Computed values

At the optB88-vdW level, orthorhombic Al<sub>2</sub>PoTe<sub>2</sub> in Imm2 shows a conduction-band effective mass of 0.12 m₀. At the rVV10 level, COTe in R3m (+1% uniaxial strain along [11-20]) (remark: doubtful) shows a conduction-band effective mass of 0.95 m₀. According to hybrid DFT (HSE06), Ti4Rh4As3P in Pm has a theoretical VBM–CBM gap of 0.00 eV. At the mBEEF level, Nb2Cu in P63/mmc shows a mean atomic volume of 15.6 Å3/atom. At the rSCAN level, orthorhombic PbCsBr<sub>3</sub> (under uniaxial strain of -0.8% in the [010] direction) shows a theoretical E<sub>g</sub>^dir of 3.379 eV. At the hybrid DFT (HSE06) level, monoclinic Co<sub>4</sub>V<sub>3</sub>TiGe<sub>4</sub> in Pm shows a mean atomic volume of 12.6 Å3/atom. According to DFT (r2SCAN), LaGa6Al in P4/mmm (+1% uniaxial strain along [110]) has a uniaxial stress (tension positive) of -0.345 GPa. According to B1WC, orthorhombic ordered Mg<sub>0.5</sub>Cd<sub>0.5</sub>S<sub>0.75</sub>Se<sub>0.25</sub> in Cmm2 has a mean atomic volume of 24.2 Å3/atom. According to DFT-LDA, triclinic PdTe<sub>2</sub>Br<sub>6</sub> in P-1 (at 2 GPa) has a conduction-band effective mass of 0.45 m₀. According to DFT (PBEsol), tetragonal K<sub>2</sub>TeO<sub>2</sub>F<sub>4</sub> in I4/m has a mean atomic volume of 16.5 Å3/atom. At the PET-OMat-S (machine-learned potential) level, Mn2Co3Ga in Cmmm shows an E<sub>f</sub> of -0.16 eV per atom. At the MACE-MPA-0 (machine-learned potential) level, hexagonal SnIn<sub>2</sub>O in P6<sub>3</sub>/mmc shows an E<sub>f</sub> of -0.51 eV per atom. At the DFT (r2SCAN) level, InBi2Se4 in R-3m (remark: doubtful: it includes the strain energy of another functional's geometry) shows an E<sub>f</sub> of -0.43 eV per atom. At the SCAN+rVV10 level, tetragonal W<sub>2</sub>AgLaO<sub>8</sub> in I-4 (under uniaxial strain of +1.5% in the [110] direction) shows a theoretical VBM–CBM gap of 3.36 eV. At the r2SCANh level, triclinic SnZrHf<sub>2</sub>S<sub>8</sub> in P1 shows a theoretical E<sub>g</sub>^dir of 1.718 eV. According to hybrid DFT (HSE06), trigonal TlSrO<sub>6</sub>I in P312 (under uniaxial strain of -3% in the [1-100] direction) has a theoretical E<sub>g</sub>^dir of 3.460 eV, an energy relative to the unstrained structure of 4.922 meV atom⁻¹ and a uniaxial stress (tension positive) of -3.310 GPa. At the DFT (r2SCAN) level, C14 Cr<sub>2</sub>Ti (at 6 GPa) shows a mean atomic volume of 12.9 Å3/atom. Experiment gives Cr2Ti (P63/mmc) at ambient pressure a volume of 14.05 Å³/atom (diffraction). According to CAM-B3LYP+SOC, hexagonal LuKTe<sub>2</sub> in P6<sub>3</sub>/mmc has a mean atomic volume of 35.2 Å3/atom. At the DFT (PBEsol) level, tetragonal ZnLi<sub>2</sub>GeSe<sub>4</sub> in I-42m (remark: doubtful) shows a hole effective mass (harmonic mean over directions) of 0.426 m₀. At the PET-OMat-S (machine-learned potential) level, tetragonal Cu<sub>2</sub>Au<sub>9</sub>Fe in P4/mmm shows a mean atomic volume of 16.6 Å3/atom. According to DFT (r2SCAN), cubic BaKP in F-43m (-2.4% equibiaxial strain in (110)) (remark: doubtful) has a hole effective mass (harmonic mean over directions) of 1.319 m₀. At the LDA (VWN) level, orthorhombic HoSCl in Pmmn shows a theoretical VBM–CBM gap of 0.00 eV. At the DFT (r2SCAN) level, W6Cu7 in R-3m (+2% uniaxial strain along [1-100]) shows a D(E) averaged from about 0.4 eV below to about 0.4 eV above E<sub>F</sub> of 0.647 states/eV per atom, an energy relative to the unstrained structure of 2.522 meV atom⁻¹ and a uniaxial stress (tension positive) of 3.700 GPa. According to DFT (PBEsol), tetragonal TiHfCa<sub>3</sub>O<sub>7</sub> in I4mm has a hole effective mass (harmonic mean over directions) of 1.325 m₀.